Calculated properties

BP (P63/mmc), sheet, 3 layers
functional: DFT-LDA
ionization potential: 5.3 eV

InAlAsSb (R3m), neutral Al-on-Sb antisite, 28-atom cell, from the pure elements
functional: DFT (PBE)
formation energy: 2.3 eV

perovskite potassium trifluoronickelate (Pm3̄m, cubic), thallium atom occupying a potassium lattice site, 1 out of 6
functional: DFT-LDA
remark: doubtful: it includes the strain energy of another functional's geometry
substitution energy: 2.7 eV

InGaSe2, neutral Se vacancy (next to 1 Ga and 2 In) in a sheet, 48-atom cell
functional: HSE03
remark: doubtful
ionization potential: 5.6 eV

rhombohedral MgZn₃S₃Se (R3m, rhombohedral), neutral magnesium-on-zinc antisite (next to 3 S and 1 Se), 32-site supercell
functional: DFT (PBEsol)
mean outward shift of the defect site's first shell of neighbours: 0.077 Å
largest shift of a host atom: 0.094 Å

hexagonal Ti₄InAlC₂ (P6̄m2, hexagonal), boron atom occupying a carbon lattice site, 1 out of 8
functional: DFT (PBEsol)
substitution energy: 1.4 eV

Ni3Fe (I4/mmm)
functional: EAM (force field)
volume: 10 Å³/atom
experiment: Ni3Fe (Pm-3m): volume = 11.14 Å³/atom (diffraction)

trigonal HfZr₂N₃ (101̄0) surface (P3̄m1, trigonal), 5.6 Å slab
functional: DFT (PBE)
density of states within about 0.2 eV of the Fermi level: 0.487 states/eV per atom

FeCoSi4 (R-3m)
functional: DFT (PBEsol)
formation energy: -0.5 eV/atom

rhombohedral Ba₂PCl (R3̄m, rhombohedral), oxygen atom occupying a chlorine lattice site, 14.3% O substitution
functional: DFT (PBE)
computed widest gap near the Fermi level: 1.149 eV
computed gap between filled and empty levels: 0.000 eV

IrInBi (F-43m), (110) surface, 4.6 Å film
functional: r2SCAN meta-GGA
work function: 4.3 eV

monoclinic RuRhAl₂ (Pm, monoclinic), neutral aluminum monovacancy (site 6 of 6), 24-atom host supercell, chemical potentials taken from the elemental phases
functional: PET-MAD-S 1.6 (machine-learned potential)
formation energy: 4.2 eV

rhombohedral Fe₃Ni₂ (0001) surface (R3̄m, rhombohedral), 8.1 Å slab
functional: DFT (PBEsol)
mean distance to the nearest neighbour: 2.310 Å
distance between the film's outermost nuclei: 7.000 Å
shortest distance between two atoms: 2.283 Å

A15 triniobium germanide (Pm3̄n, cubic)
functional: TPSS
remark: doubtful
density of states within about 0.4 eV of the Fermi level: 0.998 states/eV per atom

monoclinic AgAl₅ (001) surface (P2/m, monoclinic), 20.8 Å slab
functional: PBE+D3(BJ)
remark: doubtful: it includes the strain energy of another functional's geometry
surface energy: 1.3 J/m2

monoclinic ZrSnS₄ (P2/m, monoclinic), atomically thin sheet, layer number N = 1
functional: PW91
ionization potential: 6.5 eV

HfTiO4 (P21), (001) surface, 10.1 Å film
functional: SevenNet-0 (machine-learned potential)
surface energy: 2.2 J/m2

trigonal TiV₃Al₂C₂ (P3m1, trigonal), neutral aluminum-on-vanadium antisite (site 1 of 3), 32-atom host supercell, chemical potentials taken from the elemental phases
functional: r²SCAN+rVV10
formation energy: 1.7 eV

rhombohedral NaLi₃Ta₄O₁₂ (R32, rhombohedral)
functional: SevenNet-0 (machine-learned potential)
elastic Debye temperature: 499.3 K

wurtzite MgS (P63mc), (10-10) surface, 13.9 Å film
functional: WC
electron affinity: 3.3 eV

tetragonal yttrium nickel borocarbide (I4/mmm, tetragonal), titanium atom occupying an yttrium lattice site, 1 out of 5
functional: DFT (PBEsol)
substitution energy: 1.4 eV

RuCoSi2 (P4/mmm), (110) surface, 6.1 Å film
functional: vdW-DF-cx
work function: 4.9 eV

monoclinic lithium metahafnate (100) surface (C2/m, monoclinic), 4.7 Å slab
functional: rVV10
remark: doubtful: it includes the strain energy of another functional's geometry
surface energy: 0.8 J/m2

orthorhombic potassium metazirconate (Pnma, orthorhombic), rubidium atom occupying a potassium lattice site, 1 out of 8
functional: MACE-MPA-0+D3(BJ) (machine-learned potential)
substitution energy: 0.1 eV

tetragonal BaSrNb₂O₆ (P4/mmm, tetragonal), neutral oxygen monovacancy (site 3 of 3), 30-site supercell
functional: DFT (PBE)
density of states within about 0.4 eV of the Fermi level: 0.267 states/eV per atom

SrCu2Sb2 (P4/nmm), (100) surface, 4.6 Å film
functional: MACE-MPA-0 (machine-learned potential)
surface energy: 0.5 J/m2

tetragonal Nb₂W₃ (I4/mmm, tetragonal)
functional: DFT-LDA
density of states within about 0.4 eV of the Fermi level: 0.556 states/eV per atom

Si2GeSn (R3m), (11-20) surface, 4.1 Å film, hydrogen-capped
functional: DFT (PBEsol)
electron affinity: 3.0 eV

Hf2S3Se (Cm), sheet, 2 layers
functional: PBE+D3(BJ)
mean distance to the nearest neighbour: 2.561 Å
height between the outermost atoms: 8.993 Å
mean spacing of the layers: 5.900 Å

Hf2VS4Se2 (Cm), sheet, 2 layers
functional: PBE+D3(BJ)
magnetic moment: 0.1 μB/atom

zinc-blende AlP (F-43m), (110) surface, 7.7 Å film
functional: DFT (PBEsol)
surface energy: 1.0 J/m2

Zn2SnGeO6 (R3)
functional: PBE+D3(BJ)
hole mass (harmonic mean over directions): 2.286 m_e